compound, symmetry, system, theory, remark, result, lab value
rhombohedral ZrAgTeSe, "R3m, #160", at 8 GPa, LDA, -, cell volume per atom 20.7 Å³/atom, -
monoclinic titanium orthosilicate, "C2, #5", under biaxial strain of +1% in the (001) plane, MACE-MPA-0 (machine-learned potential), -, average of the two in-plane principal stresses (tension taken as positive) 0.706 GPa, -
monoclinic In5AlP6, "Cm, #8", -, BLYP, -, conduction-band effective mass 0.04 mₑ, -
trigonal ordered In0.5Ga0.5P, "P3m1, #156", under biaxial strain of +0.8% in the (0001) plane, PET-OMat-S (machine-learned potential), -, strain energy 1.400 meV per atom; average of the two in-plane principal stresses (tension taken as positive) 1.167 GPa, -
WV2S6, -, "sheet, on the lattice of WMo2S6", PBE, -, electron work function 5.88 eV, -
SnSSe, P21/m, -, PBE+D3(BJ), -, heat of formation -0.46 eV/atom, -
ferroselite (iron diselenide), -, -, r²SCAN, -, cell volume per atom 16.4 Å³/atom, volume 16.58 Å³/atom (diffraction)
rhombohedral ordered Mg0.5Cd0.5GeO2, "R3m, #160", -, PET-OMat-S (machine-learned potential), -, minimum optical phonon frequency ω_min at the Γ point (imaginary modes negative) -82.77 cm⁻¹, -
cubic cobalt triantimonide, "Im-3, #204", +0.5% uniaxial strain parallel to [111], PBE, -, cell volume per atom 23.7 Å³/atom, unstrained CoSb3 (Im-3): volume 23.05 Å³/atom (diffraction)
triclinic ordered CdS0.5Te0.25Se0.25, "P1, #1", -, LDA, doubtful: it includes the strain energy of another functional's geometry, energy difference ΔE with respect to the Pm arrangement having 46% dissimilar-atom pairs 5.305 meV per atom, -
Al2SeS, -, "sheet, +6% biaxial strain in its plane", PBEsol, doubtful, directional harmonic mean hole mass ⟨1/mh*⟩⁻¹ 1.873 mₑ, -
monoclinic soda ash, -, under biaxial strain of +2% in the (010) plane, PBE, -, cell volume per atom 12.3 Å³/atom, "unstrained Na2CO3 (C2/m): volume 11.39 Å³/atom (110 K, diffraction)"
trigonal ScGe2SbTe5, "P3m1, #156", -, LDA, doubtful: it includes the strain energy of another functional's geometry, heat of formation -0.39 eV/atom, -
tetragonal GeSi2, "I-4m2, #119", +2% uniaxial strain parallel to [001], GFN1-xTB (tight binding), -, conduction-band effective mass 0.33 mₑ, -
hexagonal Au3In, "P-6m2, #187", -, r²SCAN, doubtful, average electron speed at the Fermi level 10.99 10⁵ m/s, -
orthorhombic RuNbO4, "Cmmm, #65", under biaxial strain of +2.4% in the (100) plane, PBE, -, magnetic moment 0.15 μB per atom, -
In3ScN4, P3m1, -, SevenNet-l3i5 (machine-learned potential), -, bulk modulus 124 GPa, -
trigonal Na4PNF2, "P3m1, #156", -, PBE, -, ρ 2.140 g/cm3; ⟨dNN⟩ 2.219 Å; lattice parameter a 3.803 Å; lattice constant c 10.84 Å; ⟨d⟩ from the F site to its 6 NNs 2.569 Å, -
rhombohedral MgSnCSe, "R3m, #160", -0.8% uniaxial strain parallel to [11-20], rSCAN, -, strain energy 0.342 meV per atom; stress along the uniaxial loading direction (positive for tension) -0.648 GPa, -
trigonal Ni5Cu3Sn4, "P3m1, #156", -, PBEsol, -, cell volume per atom 13.9 Å³/atom, -
hexagonal ordered KHg0.5Zn0.5As, "P-6m2, #187", -, PET-OMat-S (machine-learned potential), -, heat of formation -0.38 eV/atom, -
trigonal ordered Ga0.5Al0.5Sb, "P3m1, #156", at 20 GPa, LDA, -, lattice parameter a 3.979 Å; lattice constant c 6.630 Å; ρ 6.213 g/cm3; ⟨dNN⟩ 2.449 Å; ⟨d⟩ from the Sb site to its 4 NNs 2.454 Å, -
monoclinic MgZn2O3, "Cm, #8", "Cm-type order, 39% pairs of dissimilar atoms", HSE06@PBE, -, theoretical min. direct gap 3.285 eV, "MgZn2O3 (alloy, P63mc): band gap 3.99 eV (film, optical transmission)"
rhombohedral yttrium indium oxide, "R3c, #161", -, MACE-MPA-0 (machine-learned potential), without LO-TO splitting, ω_max(Γ) 567 cm⁻¹, "YInO3 (P63cm): highest zone-centre phonon 611 cm⁻¹ (powder, 295 K, Raman)"